First-principles data

- In₂Ga₃P₅ in No. 160, at a pressure of 2 GPa: DFT-PBEsol (remark: without LO-TO splitting) maximum zone-center phonon frequency (no LO-TO splitting) 384 cm⁻¹
- CoNiAl₂ in No. 123, +1.2% (100) biaxial strain: PET-OMAD-S (machine-learned potential) (remark: without LO-TO splitting) maximum zone-center phonon frequency (no LO-TO splitting) 361 cm⁻¹
- LuOI in P4/nmm, -1% biaxial strain in the (001) plane: PBE+D3(BJ) (remark: without LO-TO splitting) maximum zone-center phonon frequency (no LO-TO splitting) 549 cm⁻¹
- Ni₃Pd in No. 187: EAM (force field) (remark: without LO-TO splitting) maximum zone-center phonon frequency (no LO-TO splitting) 287 cm⁻¹
- BaAl₄ in No. 139: PBE+D3 (remark: without LO-TO splitting) maximum zone-center phonon frequency (no LO-TO splitting) 330 cm⁻¹
- InBP₂ in No. 115, +3% (001) biaxial strain, out-of-plane dimension fixed: PBE+D4 (remark: without LO-TO splitting) maximum zone-center phonon frequency (no LO-TO splitting) 608 cm⁻¹
- YLiTi₂O₆ in No. 31: SevenNet-0 (machine-learned potential) (remark: without LO-TO splitting) maximum zone-center phonon frequency (no LO-TO splitting) 751 cm⁻¹
- hexagonal diamond Si in P63/mmc, +1% biaxial strain in the (10-10) plane: DFT-PBEsol (remark: without LO-TO splitting) maximum zone-center phonon frequency (no LO-TO splitting) 499 cm⁻¹ [experiment: unstrained Si (4-layer polytype, P63/mmc): highest zone-centre phonon = 516 cm⁻¹ (powder, Raman at room temperature)]
- AlPS4 in P-42c, +2.4% biaxial strain in the (001) plane: PBE+D3(BJ) (remark: without LO-TO splitting) maximum zone-center phonon frequency (no LO-TO splitting) 571 cm⁻¹
- In₂NiSn in No. 123: PET-OMat-S (machine-learned potential) (remark: without LO-TO splitting) maximum zone-center phonon frequency (no LO-TO splitting) 133 cm⁻¹
- rock-salt ScS in Fm-3m, +4.5% biaxial strain in the (111) plane: PET-OMat-S (machine-learned potential) (remark: without LO-TO splitting) maximum zone-center phonon frequency (no LO-TO splitting) 282 cm⁻¹
- GeC in No. 194, at a pressure of 2 GPa: MACE-MPA-0+D3(BJ) (machine-learned potential) (remark: without LO-TO splitting) maximum zone-center phonon frequency (no LO-TO splitting) 763 cm⁻¹